First-principles data

Experiment gives C17H13F3O5S (P-1) at ambient pressure a volume of 10.85 Å³/atom (273 K, diffraction). We ran r2SCAN+D3(BJ) on C17H13F3O5S in P-1 (at 2 GPa) and found that its cell volume per atom is 8.9 A^3/atom.
We ran DD-r2SCANH on SrO2 in Pnma (+1% biaxial strain in the (010) plane) and found that its calculated Eg is 6.34 eV.
When Ba2AsTaO6 in Fm-3m is calculated with MACE-MPA-0 (machine-learned potential), the isotropic shear modulus μ (Hill approximation) is 60.68 GPa, the isotropic Young's modulus in the Voigt–Reuss–Hill (VRH) scheme is 159.1 GPa, the Poisson's ratio from the Hill-averaged bulk and shear moduli is 0.311, the isotropic aggregate VP is 5.594 km s⁻¹, the isotropic aggregate VS is 2.929 km s⁻¹ and the elastic Debye temperature θD is 398.1 K.
When C6N12O16 in P2_1/c (at 1 GPa) is calculated with HSE06+D3, the calculated direct band gap is 4.132 eV.
We ran PET-OMat-S (machine-learned potential) on TaPd6Zn in P4/mmm and found that its isotropic shear modulus μ (Hill approximation) is 72.04 GPa, its isotropic Young's modulus in the Voigt–Reuss–Hill (VRH) scheme is 189.5 GPa, its stiffness matrix element C11 is 242.8 GPa, its stiffness matrix element C12 is 132.3 GPa, its stiffness matrix element C13 is 141.4 GPa and its stiffness matrix element C33 is 222.6 GPa.
We ran r2SCAN+rVV10 on Pb2NiO3F in P4/nmm and found that its cell volume per atom is 13.6 A^3/atom.
We ran DFT (LDA) on TeAsI in C2 (remark: doubtful: it includes the strain energy of another functional's geometry) and found that its formation energy per atom is -0.21 eV atom⁻¹.
When AgTlMnTe2 in F222 (at 2 GPa) is calculated with GW (G₀W₀@r2SCAN), the calculated Eg is 1.32 eV.